crystal	space group	case	method	remark	computed band gap [eV]	lab value
chalcopyrite manganese germanium diarsenide	-	-	LAK	-	1.33	-
orthorhombic silicon phosphide	-	-	r2SCANh	-	2.17	band gap 1.71 eV
tetragonal BaTiO3	P4mm	on the r2SCAN structure	r2SCANh	-	3.05	band gap 3.3 eV (n-type)
Bi2CdS4	C2/m	based on the r²SCAN-rVV10 crystal structure	HISS	-	2.26	-
orthorhombic LaFeO3	Pnma	-	PBE+U	-	2.10	-
Tm2S3	Ia-3	-	r2SCAN0	4f levels left out	4.12	Tm2S3 (cubic): band gap 2.43 eV
wurtzite InN	P63mc	-	HSE06 hybrid DFT	-	0.72	band gap 0.7 eV (approximate)
1T-tin diselenide	-	-	HSEsol	-	1.30	band gap 1.0 eV (n-type)
o-lithium borohydride	-	-	PBE0	-	9.07	-
hexagonal lanthanum bromide	P63/m	-	B3LYP	-	4.96	band gap 5.9 eV
Ba2B10O17	P-1	r2SCAN-optimized structure	LC-ωPBE	-	13.28	-
NaCeP2Se6	P21/c	-	RPBE	-	0.34	-
CaTa4O11	P6322	-	B3LYP	-	5.37	band gap 4.4 eV (powder)
thallium bismuth telluride (TlBiTe2)	R-3m	based on the r²SCAN-rVV10 crystal structure	PBE0	-	1.16	-
strontium magnesium fluoride (SrMgF4)	P21	-	BLYP	-	6.68	-
9R-barium ruthenate	-	-	r2SCANh	-	1.20	-